| Crystal | Symmetry | System | Method | Remark | Result | lab value |
|---|---|---|---|---|---|---|
| HfNbO₄ | P4̄m2 | - | MACE-MPA-0 (machine-learned potential) | - | volume per atom 11.1 Å³ per atom | - |
| TiSnSe₄ | P3m1 | Cl_Se (site 3 of 4), 1 in 16 | DFT-HSE06 | - | computed max. energy gap near E_F 0.681 eV; computed E_LUMO − E_HOMO 0.000 eV | - |
| PdAuSn8 | C222 | (010) surface, 11.8 Å film | DFT-PBE | - | computed bandgap 0.00 eV | - |
| B₄N₃P(010) surface | Cm | 6.8 Å film | DFT-PBE | - | computed E_g (direct) 1.750 eV | - |
| Pb4SnTe2S3 | C2/m | - | DFT-PBEsol | - | volume per atom 28.1 Å³ per atom | - |
| tetragonal NaTaO₃ | - | - | DFT-PBE | - | computed bandgap 2.29 eV | NaTaO3 (perovskite, Pnma): band gap 4.0 eV (approximate) |
| Al₂Se₃(010) surface | Cc | 10.0 Å film | PBE0@PBE | - | computed bandgap 3.46 eV | bulk Al2Se3 (α, monoclinic, Cc): band gap 3.1 eV |
| Lu₂O₃ | R3̄c | - | DFT-PBE | doubtful: it includes the strain energy of another functional's geometry | formation energy -3.50 eV atom⁻¹ | Lu2O3 (cubic, Ia-3): formation enthalpy -1878.2 kJ/mol (298 K) |
| InAlO₃ | R3c | neutral v_In, 40-atom cell, from the pure elements | DFT-PBEsol | - | defect formation energy 8.19 eV | - |
| TiMo(010) surface | Cmmm | 4.7 Å film | r2SCAN+SOC | - | electronic DOS in a window of about ±0.2 eV centered on the Fermi energy 1.159 states/eV per atom | - |
| GeSSe | - | sheet | DFT-PBEsol | doubtful | EA 5.62 eV | - |
| HfTa₂Si₆ | - | slab cut parallel to the (001) plane, about 13 Å thick ({0001} on the underlying hexagonal axes), with Sn for the outermost Si | DFT-PBEsol | - | work function 4.01 eV | - |
| LuThAl6 | P-6m2 | - | MACE-MPA-0 (machine-learned potential) | - | Hill shear modulus 35.45 GPa; aggregate Young's modulus Y (VRH) 93.41 GPa; maximum zone-centre vibrational frequency of the computational cell 325.7 cm^-1; energy relative to the composition-weighted average of ThAl₃ and LuAl₃ in their P63/mmc forms 28.40 meV per atom; Poisson's ratio ν_H in the Hill approximation 0.318; v_L (polycrystal) 4.769 km s⁻¹ | - |
| OsSe2 | Pa-3 | - | DFT-PBEsol | - | volume per atom 17.4 Å³ per atom | volume 17.52 Å³/atom (diffraction) |
| Mg₂Sn₂As₃(112̄0) surface | R3m | 6.1 Å film | DFT-PBEsol | - | computed bandgap 0.00 eV | - |
| AgInSn(112̄0) surface | P3m1 | 8.4 Å film | DFT-PBEsol | doubtful | electronic DOS in a window of about ±0.2 eV centered on the Fermi energy 0.477 states/eV per atom | - |